Computed values

1. (110)-oriented MoRu surface (space group Pm-3m), t$_{film}$ = 6.6 Å: r2SCAN+D3(BJ)-ATM (remark: doubtful) net magnetic moment μ 0.31 μB/atom
2. FeNiB, (010) film, about 8 Å thick ({100} on the underlying tetragonal axes), with Mn for the outermost Fe: r2SCAN net magnetic moment μ 1.02 μB/atom
3. MgO (space group Fm-3m): LDA average volume per atom 9.2 Å³ per atom [measured: volume = 9.34 Å³/atom (diffraction)]
4. ScSbSeTe$_2$ (space group R3m), two-dimensional (2D) nanosheet, thickness of 2 layers: LDA (remark: doubtful) work function 3.58 eV
5. (0001)-oriented hcp copper surface, t$_{film}$ = 10.5 Å: PBE surface formation energy 1.31 J/m^2 [measured: Cu (Fm-3m): mean surface energy = 1.67 J/m² (near melting point)]
6. NbW$_2$Si$_6$ (space group C2/m), point defect V$_{W}^{×}$, 27-atom host supercell: PBE mean outward relaxation of the nearest neighbours around the defect -0.066 Å, largest displacement magnitude among host-lattice atoms 0.114 Å
7. (100)-oriented Hf$_2$Al$_3$ surface (space group Fdd2), t$_{film}$ = 7.1 Å: PBEsol surface formation energy 1.95 J/m^2
8. CoAgAl (space group P3m1): EAM (force field) Hill shear modulus 46.48 GPa, E$_{VRH}$ 124.9 GPa, elastic stiffness c11 207.4 GPa, elastic stiffness c12 102.8 GPa, elastic stiffness c13 90.70 GPa, elastic stiffness c33 213.0 GPa
9. Nb$_2$WMoS$_8$ (space group Pmm2), point defect Ta$_{Nb}$ (site 1 of 2), sublattice concentration 1/8: r2SCAN+D3(BJ) density of states within about 0.4 eV of the Fermi energy 0.394 states/eV per atom
10. BaAl4 (space group I4/mmm), Si substituting for Al (5-fold site), 1 in 20: WC density of states within about 0.4 eV of the Fermi energy 0.323 states/eV per atom
11. Ge7Si (space group Amm2), neutral Si vacancy, 32-atom cell: PBEsol mean outward relaxation of the nearest neighbours around the defect -0.350 Å, largest displacement magnitude among host-lattice atoms 0.384 Å
12. LiBiPb$_2$O$_6$ (space group R3), point defect Zr$_{Pb}$ (site 2 of 2), sublattice concentration 1/6: rSCAN (remark: doubtful: it includes the strain energy of another functional's geometry) substitution energy E$_{sub}$ -7.87 eV
13. (010)-oriented Mg$_2$CdO$_3$ surface (space group Immm), t$_{film}$ = 4.4 Å: rVV10 (remark: doubtful: it includes the strain energy of another functional's geometry) surface formation energy 0.80 J/m^2
14. lithium thiophosphate (Li$_3$PS$_4$) (space group I-42m), (100) surface, t$_{film}$ = 11.1 Å: r2SCAN+rVV10 ionization potential (IP) 5.99 eV
15. InAlN2 (space group P3m1), neutral Al vacancy (site 1 of 2), 32-atom cell: r2SCAN0 calculated occupied-unoccupied gap 1.494 eV, total spin moment per cell 2.999 μB, maximum site-projected spin moment 0.593 μB
16. M-type LuTaO4 (space group C2/c), neutral Ta vacancy, 24-atom cell: PBE mean outward relaxation of the nearest neighbours around the defect 0.210 Å, largest displacement magnitude among host-lattice atoms 0.335 Å
17. Ga$_2$AlAs$_3$ (space group Cmc2$_1$): PBEsol average volume per atom 23.0 Å³ per atom
18. SnC (space group P63mc), (10-10) surface, 9.2 Å film, hydrogen-capped: PBEsol ionization potential (IP) 4.49 eV
19. In$_3$AlP$_4$ (space group Amm2): SCAN hole eff. mass (directional harmonic avg.) 0.235 m₀
20. Sn$_3$HgSeTe$_3$ (space group Amm2): SevenNet-0 (machine-learned potential) average volume per atom 31.7 Å³ per atom
21. (11-20)-oriented Cd$_5$STe$_4$ surface (space group R3m), t$_{film}$ = 6.9 Å: r2SCAN ionization potential (IP) 5.64 eV
22. ScZnAlO$_4$ (space group R3m), point defect Hg$_{Al}$, sublattice concentration 1/4: PBEsol (remark: doubtful: the moment doesn't fit the electron count, so bands are partly filled on this k-mesh) calculated widest band gap in the vicinity of the Fermi level 1.919 eV, calculated occupied-unoccupied gap 0.000 eV
23. carbon dioxide (CO$_2$) (space group P3$_1$21), point defect Ga$_{C}$, sublattice concentration 1/9: PBEsol total spin moment per cell 0.959 μB, maximum site-projected spin moment 0.117 μB
24. Al3Ni2 (space group R-3m), Cu substituting for Ni, 12.5% Cu: PBEsol lattice parameter a 2.751 Å, cell parameter along the c axis 30.70 Å, average nearest-neighbor distance at the 12-coordinate dopant site 2.623 Å, volume change per atom 0.487 %
25. Cd$_2$As$_3$P (space group C2): LDA bulk modulus B$_0$ 51 GPa
26. In$_3$GaPSb$_3$ (space group Pmm2): PBEsol theoretical density 5.489 g/cm3, mean nearest-neighbour distance 2.606 Å, lattice parameter a 4.418 Å, lattice parameter b 8.865 Å, cell parameter along the c axis 6.261 Å, mean interatomic distance between antimony and its 4 nearest neighbouring atoms 2.756 Å
27. RuBr3 (space group P63/mcm), I substituting for Br, 1 in 18: PBE+D3(BJ) lattice parameter a 6.450 Å, cell parameter along the c axis 5.849 Å, average nearest-neighbor distance at the 2-coordinate dopant site 2.637 Å, volume change per atom 1.271 %
28. Ge2SSe (space group Pmn21): PBE calculated widest band gap in the vicinity of the Fermi level 0.860 eV, calculated occupied-unoccupied gap 0.860 eV [measured: Ge2SSe (alloy, Pnma): band gap = 1.28 eV (optical absorption)]
29. niobium (Nb), (001) surface, t$_{film}$ = 4.9 Å: PBEsol density of states within about 0.2 eV of the Fermi energy 0.925 states/eV per atom
30. (010)-oriented Mg$_2$ZnO$_3$ surface (space group Immm), t$_{film}$ = 8.5 Å: rigid-ion Morse (force field) surface formation energy 1.07 J/m^2
31. SnCuO$_2$ (space group Pm), point defect V$_{O}^{×}$ (site 1 of 6), 24-site supercell, all Δμ = 0 relative to the elemental phases: MACE-MPA-0 (machine-learned potential) E$_{form}$ 2.59 eV
32. PbCd4S5 (space group C2/m), (010) surface, 7.8 Å film: PBE0@PBE conduction band minimum below the vacuum level 3.59 eV